monoclinic IrNiPt₂Si₄ (space group Pm, No. 6) | LDA (remark: doubtful: it includes the strain energy of another functional's geometry) | formation energy: -0.70 eV per atom
monoclinic C₂CoNi (space group Pm, No. 6) | PBEsol | mean atomic volume: 7.7 A^3/atom
TiCl3, sheet, +2% uniaxial strain along a shortest lattice vector | r2SCAN | largest atomic spin magnetic moment: 0.886 μB | energy relative to the unstrained structure: 14.20 meV atom⁻¹ | 2D uniaxial stress σ (positive in tension): 1.064 N/m
cubic HfTa (space group Pm3̄m, No. 221), (001) in-plane biaxial strain of -1.5% | PET-OMAD-S (machine-learned potential) | energy relative to the unstrained structure: -0.629 meV atom⁻¹ | ⟨σ∥⟩ (tension positive): 0.218 GPa
tetragonal Co₅Hf₄Mg (space group P4/mmm, No. 123) | r2SCAN | mean atomic volume: 15.0 A^3/atom
tetragonal B₇NP₆ (space group I4̄m2, No. 119), (001) in-plane biaxial strain of +3% | GFN1-xTB (tight binding) | hole effective mass mh* harmonically averaged over directions: 0.315 m_e | energy relative to the unstrained structure: 21.10 meV atom⁻¹ | ⟨σ∥⟩ (tension positive): 9.808 GPa
Ba2NCl (space group R-3m) | LDA | hole effective mass mh* harmonically averaged over directions: 1.680 m_e
In3Al2BP6 (space group P3m1) | GFN1-xTB (tight binding) (remark: without LO-TO splitting) | ω_max(Γ): 621 cm^-1
cubic CuBC₄N₄ (copper(I) tetracyanoborate) (space group P4̄3m, No. 215) | PBEsol+DMFT | largest persistent d-electron local moment in the paramagnet: 0.000 μB | instantaneous d-shell moment (maximum over sites): 0.322 μB
orthorhombic C₅H₅Br₂N (space group Pca2₁, No. 29), P = 3 GPa | rVV10 | mean atomic volume: 11.4 A^3/atom; vs lab value: C5H5Br2N (Pca21) at ambient pressure: volume = 13.58 Å³/atom (297 K, diffraction)
tetragonal InP₂Zn₂ (space group I4/mmm, No. 139) | r2SCAN | formation energy: -0.02 eV per atom
Ge3SiC2 (space group Cm), at 5 GPa | r2SCAN-L | DOS near EF (about ±0.2 eV): 0.060 states/eV per atom
rhombohedral HgIn₄P₄Te (space group R3m, No. 160) | r2SCAN | theoretical density: 5.525 g/cc | ⟨dNN⟩: 2.573 angstrom | length of lattice vector a: 4.234 angstrom | unit cell dimension c: 52.93 angstrom | ⟨dNN⟩ (P site, 4-fold coordination): 2.567 angstrom
CaMn2P2 (space group I4/mmm), spins alternating (001) planes | SOGGA11 | DOS near EF (about ±0.4 eV): 0.883 states/eV per atom | largest atomic spin magnetic moment: 0.870 μB; vs lab value: CaMn2P2 (P-3m1): ordered moment = 4.2 μB (single crystal, for Mn, 6 K, single-crystal neutron diffraction)
tetragonal Mg₃Mn₂Ni (space group P4/mmm, No. 123) | MACE-MPA-0 (machine-learned potential) | formation energy: 0.14 eV per atom
tetragonal O₆PtSr₂Ti (space group P4/mbm, No. 127) | PBEsol | formation energy: -2.45 eV per atom
rhombohedral CaInSSe (space group R3m, No. 160) | SevenNet-0 (machine-learned potential) | modulus of rigidity (Hill average): 18.27 GPa | modulus of elasticity (Hill average): 48.09 GPa | single-crystal elastic constant C11: 69.15 GPa | single-crystal elastic constant C12: 32.20 GPa | single-crystal elastic constant C13: 31.82 GPa | single-crystal elastic constant C33: 62.71 GPa
rhombohedral CHf₂Pb₂ (space group R3̄m, No. 166) | PET-MAD-S 1.6 (machine-learned potential) (remark: without LO-TO splitting) | ω_max(Γ): 556 cm^-1
tetragonal CeCuGe₂Mn (space group I4̄m2, No. 119) | PBEsol | largest atomic spin magnetic moment: 2.989 μB
monoclinic AgBaBiTe₃ (space group P2₁/m, No. 11) | mBJ | calculated minimum direct energy gap: 1.096 eV
tetragonal AgCoTi₄ (space group P4/mmm, No. 123) | PBEsol+SOC | net spin moment: 0.05 μB per atom
C4H6N2S2Sn (space group Pmmn) | HSE06+D3 | mean atomic volume: 14.2 A^3/atom; vs lab value: volume = 13.92 Å³/atom (174 K, diffraction)
Pd3Sn (space group Fm-3m) | TM | mean atomic volume: 15.9 A^3/atom; vs lab value: Pd3Sn (Pm-3m): volume = 15.61 Å³/atom (diffraction)
chalcopyrite BCuS₂, +1.6% equibiaxial strain in (100), other strain components zero | HSE06 | ⟨dNN⟩: 2.045 angstrom | min. S–1NN distance: 1.953 angstrom | first-shell S bond distance (max.): 1.959 angstrom
TaW3S4Te4 (space group Pm) | r2SCAN+D3(BJ) | mean atomic volume: 22.2 A^3/atom
rhombohedral Zn₃V₂O₈ (zinc orthovanadate) (space group R3̄m, No. 166) | RS-DDH | calculated band gap Eg: 5.15 eV; vs lab value: Zn3V2O8 (Cmce): band gap = 2.96 eV (powder, UV-vis absorption edge with integrating sphere)
orthorhombic AgAlS₂ (silver aluminum sulfide) (space group Pna2₁, No. 33), under uniaxial strain of +3% in the [001] direction | HSE12s | mean atomic volume: 21.7 A^3/atom; vs lab value: unstrained AgAlS2 (P3m1): volume = 18.14 Å³/atom (diffraction)
Ni8AgAl3 (space group P-6m2) | PET-OMat-S (machine-learned potential) | modulus of rigidity (Hill average): 41.51 GPa | modulus of elasticity (Hill average): 114.8 GPa | single-crystal elastic constant C11: 262.5 GPa | single-crystal elastic constant C12: 163.9 GPa | single-crystal elastic constant C13: 72.53 GPa | single-crystal elastic constant C33: 331.7 GPa
monoclinic GeLi₂PbS₃Se (space group Cm, No. 8) | HSE06 | formation energy: -0.87 eV per atom
SiBr4 (space group I-43m) | r2SCAN+D3(BJ) | median photon energy hν for optical transitions: 9.411 eV
monoclinic C₄GeSi₄Sn (space group Cm, No. 8), (010) in-plane biaxial strain of -1.2% | PET-OMAD-S (machine-learned potential) | mean atomic volume: 12.8 A^3/atom
monoclinic BiCdIn₃ (space group P2₁/m, No. 11) | r2SCAN (remark: doubtful: it includes the strain energy of another functional's geometry) | formation energy: 0.06 eV per atom